First-principles data

When Hf$_2$Ta$_3$NbC$_6$ (Pm) (ε$_{biax}$ = -1% in the (001) plane) is calculated with r2SCAN, the density of electronic states g(E) within roughly 0.4 eV on either side of the Fermi level is 0.266 states/eV per atom, the strain-induced change in total energy is 4.663 meV/atom and the average of the two in-plane principal stresses (tension taken as positive) is -6.541 GPa. In the lab, NbN (P63/mmc) shows a volume of 10.55 Å³/atom (diffraction). We ran PBE on δ′-niobium mononitride (relaxed from P63/mmc) and found that its volume per atom is 10.7 Å³/atom. We ran MACE-MPA-0 (machine-learned potential) on HfTiSi$_4$ (C2/m) and found that its E$_{form}$ is -0.57 eV per atom. We ran CHGNet 0.3.0+D3(BJ) (machine-learned potential) on lanthanum yttrium oxide (P3m1) (ε$_{biax}$ = -1.2% in the (11$\bar{2}$0) plane) and found that its strain-induced change in total energy is 1.554 meV/atom and its average of the two in-plane principal stresses (tension taken as positive) is -1.449 GPa. When In$_3$GaP$_4$ (P$\bar{4}$3m) is calculated with PBE, the average electron effective mass is 0.05 m₀. We ran revTPSS on C40 tantalum digermanide and found that its density of electronic states g(E) within roughly 0.2 eV on either side of the Fermi level is 0.380 states/eV per atom. We ran rSCAN on C15 HfV$_2$ (Fd$\bar{3}$m) (ε$_{biax}$ = +2% in the (001) plane) and found that its density of electronic states g(E) within roughly 0.2 eV on either side of the Fermi level is 2.076 states/eV per atom. When Mg$_2$CdZnO$_4$ (P4/mmm) (ε$_{biax}$ = -1% in the (100) plane) is calculated with PBE (remark: without LO-TO splitting), the maximum zone-center phonon frequency (no LO-TO splitting) is 569 1/cm.